Simulation summary

[PBE+D3] CsRb3H4 (space group Pm-3m): bulk modulus B = 10 GPa
[PET-OMAD-S (machine-learned potential)] TiMo3C2N2 (space group P-3m1): bulk modulus B = 312 GPa
[SevenNet-l3i5 (machine-learned potential)] CrMnAs2 (space group Pmc21): bulk modulus B = 98 GPa
[PET-OMAD-S (machine-learned potential)] Cs2ClBr (space group R-3m): bulk modulus B = 12 GPa
[PET-OMAD-S (machine-learned potential)] InGaAlP3 (space group P3m1): bulk modulus B = 74 GPa
[DFT (r2SCAN)] Pb4TeSe3 (space group R3m): bulk modulus B = 34 GPa
[PET-MAD-S 1.6 (machine-learned potential)] TaSiC2 (space group P3m1): bulk modulus B = 207 GPa
[DFT (r2SCAN)] TaW3C4 (space group Pm-3m): bulk modulus B = 373 GPa
[MACE-MPA-0 (machine-learned potential)] Na2TaNbO6 (space group R3): bulk modulus B = 111 GPa
[DFT-PBEsol] antiperovskite Ca3NBi (space group Pm-3m): bulk modulus B = 59 GPa
[DFT-PBE] rock-salt yttrium monoantimonide (space group Fm-3m): bulk modulus B = 60 GPa [experiment: bulk modulus 58 GPa (synchrotron powder X-ray diffraction under pressure)]
[GFN1-xTB (tight binding)] GeSi11 (space group P-4m2): bulk modulus B = 83 GPa
[MACE-MPA-0 (machine-learned potential)] YScInAlO6 (space group R3): bulk modulus B = 168 GPa
[MACE-MPA-0 (machine-learned potential)] In4Al2B2Sb7As (space group Amm2): bulk modulus B = 51 GPa
[DFT (r2SCAN)] SnSi3 (space group Fmm2): bulk modulus B = 72 GPa
[PET-MAD-S 1.6 (machine-learned potential)] GaBAsSb (space group R3m): bulk modulus B = 81 GPa
[MACE-MPA-0 (machine-learned potential)] MgInAl10 (space group C2/m): bulk modulus B = 72 GPa
[DFT-PBE] Ga4SbP3 (space group P-43m): bulk modulus B = 65 GPa
[PET-MAD-S 1.6 (machine-learned potential)] HfZr2TiN4 (space group Pmm2): bulk modulus B = 219 GPa
[DFT-PBEsol] YScAl2N4 (space group R-3m): bulk modulus B = 214 GPa
[DFT-PBE] Y2InGaAl2N6 (space group P1): bulk modulus B = 146 GPa
[DFT (LDA)] zinc-blende indium monophosphide: bulk modulus B = 71 GPa [experiment: bulk modulus 71 GPa (from measured elastic constants)]
[PET-MAD-S 1.6 (machine-learned potential)] Ag2Mg4Ga2Se3S5 (space group P1): bulk modulus B = 56 GPa
[PET-OMAD-S (machine-learned potential)] NbMo2 (space group P-3m1): bulk modulus B = 224 GPa